| compound | symmetry | system | theory | remark | volume [Å³/atom] | measured |
|---|---|---|---|---|---|---|
| Cl6 Ge1 Mn2 | #12 | moments aligned in the same direction | optB86b-vdW+U | - | 24 | - |
| Mg1 Pb1 Sn1 Te3 | #44 | - | DFT-PBEsol | - | 30 | - |
| C<sub>4</sub>H<sub>12</sub>Br<sub>6</sub>O<sub>4</sub>Ta<sub>2</sub> | #2 | under biaxial strain of -4.5% in the (001) plane | SevenNet-l3i5+D3(BJ) (machine-learned potential) | doubtful: it relaxed to a cell whose proportions differ from the given one's by over 8% | 14 | unstrained C4H12Br6O4Ta2 (P-1): volume = 14.38 Å³/atom (100 K, diffraction) |
| Ga1 Mn3 Se8 V1 | #160 | under biaxial strain of -0.5% in the (0001) plane | DFT-PBEsol | doubtful | 19 | - |
| Se3 Y8 | #166 | - | DFT-r2SCAN | - | 29 | - |
| Lu2SbO2 | I4/mmm | - | SevenNet-0 (machine-learned potential) | - | 19 | - |
| Ge4 Pd2 Pt1 | #166 | - | HISS | - | 17 | - |
| Co1 Si1 Zr1 | #62 | under biaxial strain of +2.4% in the (010) plane | DFT-PBEsol | - | 15 | - |
| Cd1 I6 Mg2 | #12 | at 4 GPa | r²SCAN+D3(BJ) | - | 30 | - |
| CH<sub>7</sub>N<sub>7</sub>O<sub>4</sub> | #7 | under biaxial strain of +0.75% in the (001) plane | r²SCAN+D4 | - | 9 | unstrained CH7N7O4 (Pc): volume = 9.59 Å³/atom (293 K, diffraction) |
| Cu2 In3 Si2 | #12 | - | DFT-r2SCAN | - | 19 | - |
| Al1 Ga1 Se3 | #36 | - | r²SCAN+D3(BJ) | - | 23 | - |